Simulation summary

- reactant complex of the gas-phase oxygen transfer Rh(MeCp) + N2O → RhO(MeCp) + N2, S = 1: PBE0-D3(BJ)//ωB97X-D3(BJ) (remark: not checked against measurements) enthalpy at 298 K relative to the separated reactants -83.4 kJ/mol
- gaseous Ru(CO)(tBu-dad), name: carbonyl(1,4-di-tert-butyl-1,4-diazabutadiene)ruthenium: G0W0@ωB97X-D3(BJ)//ωB97X-D3(BJ) (remark: not checked against measurements; a ground state's spin is unsure) binding energy of occupied level 7 (counted from the highest, with levels of like energy grouped) 11.5 eV, binding energy of occupied level 8 (counted from the highest, with levels of like energy grouped) 12.0 eV, binding energy of occupied level 9 (counted from the highest, with levels of like energy grouped) 12.2 eV, binding energy of occupied level 10 (counted from the highest, with levels of like energy grouped) 12.4 eV, binding energy of occupied level 11 (counted from the highest, with levels of like energy grouped) 12.5 eV, binding energy of occupied level 12 (counted from the highest, with levels of like energy grouped) 13.2 eV
- bilayer of GaSe-type GaInS2 (S-Ga-In-S from the bottom) on GaSe in AbbA AccA stacking, stacking notation starts at the bottom, capitals mark anions, common in-plane lattice imposed on the layers: HSE06-D3(BJ) on r2SCAN+rVV10 geometries (remark: not checked against measurements) electrostatic potential step (vacuum above minus below) -375.4 mV
- V_O carrying 2 extra H atoms near the SiO$_{2}$ interface with the polar faces of GaN, Ga-face (0001) GaN/a-SiO$_{2}$ interface 1, 2.5 Å into the SiO$_{2}$: r2SCAN (remark: one site in one model; the defect moves or rebonds away from this site; the same calculation in HSE06 missed its lab check) transition level above valence band of GaN (+2/0) 1.35 eV
- bare Ir(111), C atom (in C7H9Ru; bonded to H, 2 C and Ru; one of 4 alike) of the adsorbed product of the step Ru(EtCp)2 → Ru(EtCp)* + EtCp*, coverage 0.98 per nm²: r2SCAN ΔSCF on r2SCAN+rVV10 geometries (remark: not checked against measurements; the product may have lower forms) core-level C 1s binding-energy shift (relative to C bonded to H, 2 C and Ru in gaseous Ru(EtCp)2, the lower in binding energy of 2 such, after adding the adsorbate-free surface's work function) 0.19 eV, initial-state part of the C 1s shift (relative to C bonded to H, 2 C and Ru in gaseous Ru(EtCp)2, the lower in binding energy of 2 such, after adding the adsorbate-free surface's work function) 2.23 eV, final-state (screening) part of the C 1s shift (relative to C bonded to H, 2 C and Ru in gaseous Ru(EtCp)2, the lower in binding energy of 2 such, after adding the adsorbate-free surface's work function) -2.04 eV
- amorphous gallium zinc oxide with an atomic Ga:Zn ratio of 2:1, O atom (of a hydroxyl; neighbours Ga at 1.88 Å (which has 4 O), Zn at 2.02 Å (4 O); H at 0.980 Å; 0.98 Å from the defect) at interstitial H (charge +1; as a hydroxyl; nearest metals Ga at 2.4 Å, Zn at 2.4 Å, Ga at 2.6 Å, Ga at 3.1 Å and Ga at 3.3 Å): LAK with a full core hole on r2SCAN geometries (remark: such values missed their lab check; a learned potential made the glass) shift of the onset of the O K-edge absorption (relative to the same atom without the defect) 2.21 eV, shift of the centroid of the O K-edge absorption (relative to the same atom without the defect) 0.88 eV
- ZrSiO$_{4}$ [#141], nitrogen–fluorine complex (NO–FO), Q = +1, S = 1/2, point group ~Cs: HSE06 net spin on all the F atoms 0.00 electrons, net spin on all the N atoms 0.87 electrons, net spin on all the O atoms 0.13 electrons, net spin on all the Si atoms 0.01 electrons, net spin on all the Zr atoms -0.02 electrons
- product complex for the gas-phase ligand-exchange reaction IrH$_{3}$F$_{3}$ + AlH$_{3}$ → IrH$_{4}$F$_{2}$ + AlH$_{2}$F, quartet electronic state: PW6B95-D3(BJ)//ωB97X-D3(BJ) (remark: not checked against measurements; a species has a lower, rearranged form; strong spin-orbit coupling is left out; a species is a high-lying quartet, not what would really form) enthalpy at 298 K relative to the separated reactants -446.3 kJ/mol
- LuAlSi [#63]: PBEsol lattice constant a 3.942 Å, lattice constant b 9.881 Å, lattice constant c 5.5557 Å [lab value: a = 3.961, b = 10.047, c = 5.61 Å (295 K, XRD, on the paper's own axes)]
- In-substituted rutile TiO$_{2}$ (24-f.u. supercell, 2 In_Ti, 1 oxygen vacancy), lowest-energy config. found, stress = 0, SG P1, ideal rutile axes, a ≤ b: PBEsol (remark: the same calculation in PBEsol on the r2SCAN+rVV10 structure missed its lab check; the rutile cell can't hold a distortion that may lower it) optical permittivity along a 6.53, optical permittivity along b 6.49, optical permittivity along c 7.75
- 5-atom Ag nanocluster on Mo(110) with O occupying threefold hollows in a (2×1) superstructure at 50% of a monolayer, lowest-energy structure found, unreacted with the surface: r2SCAN+rVV10 (remark: this method missed its lab check; a larger cell may hold a lower, longer shape) binding energy per atom against isolated adatoms (positive if bound) 0.06 eV, energy to detach one atom as an isolated adatom -0.03 eV, energy per atom relative to the bulk metal 0.73 eV, binding energy per atom against free atoms (positive if bound) 2.45 eV
- MoP [#187], iridium replacing molybdenum (IrMo): r2SCAN Bader charge of Ir -0.27 e, magnetic moment of Ir 0 μB, relaxation volume -0.1 Å³, shortest Ir-P distance 2.48 Å, shortest Ir-Mo distance 3.13 Å
- vapor-phase conversion of HfCl$_{4}$ to Hf(CH$_{3}$C(O)O)Cl$_{3}$ by protonolysis with CH$_{3}$C(O)OH (byproduct HCl): transition-state theory with Eckart tunneling on r2SCAN-D4//ωB97X-D3(BJ) (remark: the same calculation in ωB97M-V missed its lab check on rates; overstated, as the saddle lies below the reactants) log10 of the rate constant in cm³ molecule⁻¹ s⁻¹ (100 °C, high-pressure limit) -12.3, log10 of the rate constant in cm³ molecule⁻¹ s⁻¹ (200 °C, high-pressure limit) -12.7, log10 of the rate constant in cm³ molecule⁻¹ s⁻¹ (300 °C, high-pressure limit) -13.0, log10 of the rate constant in cm³ molecule⁻¹ s⁻¹ (400 °C, high-pressure limit) -13.1
- amorphous In-Ga-Zn oxide (In:Ga:Zn = 2:1:3), O atom (neighbours Ga at 1.84 Å (which has 5 O), Zn at 1.88 Å (4 O), Zn at 1.94 Å (4 O); 2.76 Å from the defect) at an O vacancy holding one H (charge +1; as H on metal; the missing O was bonded to 1 In, 1 Ga and 1 Zn; nearest metals Zn at 1.9 Å, In at 2.2 Å, In at 3.0 Å, Zn at 3.1 Å and Zn at 3.1 Å): r2SCAN (remark: such values missed their lab check; a learned potential made the glass; includes a lasting rearrangement of the glass) quadrupole coupling C_Q of ¹⁷O 2.43 MHz, field-gradient asymmetry η 0.28
- 4H-SiC, silicon–scandium complex (SiC–ScSi), 4H polytype, charge 0, spin 1/2, on the quasi-cubic site of C and the quasi-cubic site of Si, about C3v symmetry, nucleus: Si with 4 C at 1.88 to 1.96 Å, 6.77 Å from the atom with the most spin: r2SCAN on HSE06 geometries (remark: the isotropic part lacks core polarization) isotropic ²⁹Si hyperfine coupling a -12.3 MHz, axial ²⁹Si hyperfine coupling b (A∥ = a + 2b) -1.43 MHz
- β-ZrF4(100) with one added ZrF4 unit, ligand transfer F* + TiCl4 → Cl* + TiFCl3, which hands Cl to the added Zr atom (originally bonded to 6 F; already with 1 Cl in place of as many F), 1.54 nm² cell: r2SCAN+rVV10 zero-point correction to the adsorption energy before reaction 0.04 eV, zero-point correction to the reaction energy (from the separated reactants to the separated products) 0.00 eV
- acetic acid adsorbed on Ge(111), with one H on each top Ge atom, coverage 0.80 × 10¹⁴ cm⁻², molecular state: ωB97M-V//r2SCAN+rVV10 (remark: not checked against measurements) adsorption energy (negative if bound) -0.25 eV
- InGaZnO$_{4}$ [#10], zinc–nitrogen complex (ZnGa–NO), cation-ordered structure, O site coordinated by 2 Ga + 2 Zn, average distance 1.99 Å, total magnetic moment 2 μB for q = 0 and 1 μB for q = -1, metastable configuration for q = -1: DD-r2SCAN (remark: one charge is never the lowest (negative U); the pair isn't bound at some charges) mass-weighted displacement ΔQ between the charge states (0/-1) 2.30 amu^½ Å, largest displacement of an atom between the charge states (0/-1) 0.13 Å
- reaction of SiF$_{3}$(NHSiF$_{3}$) with H$_{2}$O in water to give SiF$_{3}$(NH$_{2}$) and SiF$_{3}$(OH), in pure water, 1 M undissociated molecules, continuum solvation only: DLPNO-CCSD(T)/CBS//B3LYP-D4 plus ωB97M-V/SMD solvation (remark: checked against only a few measurements) Gibbs energy of reaction at 25 °C -51.5 kJ/mol
- α-cristobalite SiO$_{2}$(101) surface with 4.9 single silanol groups per nm², band of the O-H stretch of hydrogen-bonded OH bonded to Si (2 modes per cell) at the reacting site before the step Hf-O-H* + ZnEt2 → Hf-O-ZnEt* + C2H6 (earlier: HfCl4 binds at O-H and loses Cl as HCl, then H2O replaces the grafted group's Cl with OH, releasing HCl (three times)), lateral cell size 1.6 nm²: r2SCAN+rVV10 (remark: such values missed their lab check in r2SCAN+rVV10; rough for a hydrogen-bonded group) anharmonic wavenumber (Morse estimate) 3072 cm-1
- Cu(cyclo[CCH2CH2CHCHCH2CH2CH])(hfac) adsorbed on Al/Cu-terminated θ-CuAl2(101), hfac: hexafluoroacetylacetonate: rev-vdW-DF2 shortest bond from adsorbate Cu to surface Cu 2.61 Å, shortest bond from adsorbate Cu to surface Al 2.89 Å, shortest bond from adsorbate C to surface Al 2.06 Å, shortest bond from adsorbate C to surface Cu 2.30 Å, shortest bond from adsorbate O to surface Al 1.78 Å, longest Cu-C bond length within the adsorbate 2.36 Å
- V_As close to the interface of Al$_{2}$O$_{3}$ and As-terminated GaAs(001), 6.5 Å into the GaAs from interface 1, the upper As-terminated (001) face of GaAs against Al2O3, at a site bonded to 4 Ga, Fermi level at the VBM of GaAs, against grey As: HSE06 (remark: one site in one model; the defect moves or rebonds away from this site; not converged with the cell's size; not checked against measurements) formation energy (charge -2) 5.36 eV, formation energy (charge -3) 5.92 eV
- bilayer MoSSe along the AbA BcB → AbA CaC sliding path (bottom layer S-Mo-Se, top layer Se-Mo-S, read upward), 8 GPa pressure applied perpendicular to the layers, first letter is the lowest site, anion sites in capitals: rev-vdW-DF2 (remark: the same calculation in r2SCAN+rVV10 missed its lab check; sensitive to the choice of valence shells) width of a shear domain wall (Frenkel-Kontorova model) 1.96 nm
- sublimation Ir2(cod)2Cl2(s) → Ir2(cod)2Cl2(g), molecular crystal of Pbca symmetry, primitive cell containing 8 formula units: r2SCAN-D4//rev-vdW-DF2 (remark: the same calculation in rev-vdW-DF2 missed its lab check on differences between like compounds) static sublimation energy (no vibrations) 126.3 kJ/mol, sublimation enthalpy at 298 K (estimated as the static energy minus 2RT) 121.3 kJ/mol, D4 dispersion part of the static sublimation energy 89.9 kJ/mol